Simulation summary

crystal & symmetry & system & method & remark & result & experiment \\
\hline
ordered Mg₀.₅Zn₀.₅F₂ & I4₁/amd, No. 141 & - & SevenNet-0 (machine-learned potential) & - & lowest zone-centre optic mode frequency (negative when imaginary) -158.2 cm-1 & - \\
NaI & Fm-3m, No. 225 & +2.4% biaxial (001) strain at constant perpendicular cell length & HSE06@PBE & - & calculated smallest valence-to-conduction band gap at the same k-point 4.499 eV & unstrained NaI (Fm-3m): band gap = 5.9 eV (at an uncertain temperature) \\
CrTiNbN₃ & P3m1, No. 156 & - & PBE & doubtful & formation enthalpy -0.97 eV per atom & - \\
GeBiSbTe₄ & I-4m2, No. 119 & in the unit cell of SnBiSbTe₄ & PBEsol & - & calculated band gap 0.00 eV & unstrained GeBiSbTe4 (trigonal, R-3m): band gap = 0.2 eV \\
cubic perovskite YAlO₃ & - & - & r2SCAN & - & volume 10.0 Å³ per atom & YAlO3 (P63/mmc): volume = 12.34 Å³/atom (diffraction) \\
InAl₂Sb₃ & Imm2, No. 44 & - & PBEsol & doubtful & mean electronic dielectric constant ε∞ 13.84; orientationally averaged refractive index in the long-wavelength limit 3.720 & - \\
MgCdZn₄S₆ & R3m, No. 160 & -0.5% (11-20) biaxial strain & MACE-MPA-0 (machine-learned potential) & - & elastic strain energy 0.370 meV/atom; half-trace of the in-plane stress tensor (compression negative) -0.546 GPa & - \\
RuIn₃ & P4₂/mnm, No. 136 & uniaxially strained by -1.5% along [001] & r2SCAN & - & directionally averaged hole effective mass (harmonic mean) 0.329 m₀; elastic strain energy 1.337 meV/atom; σ (uniaxial, tension positive) -1.192 GPa & - \\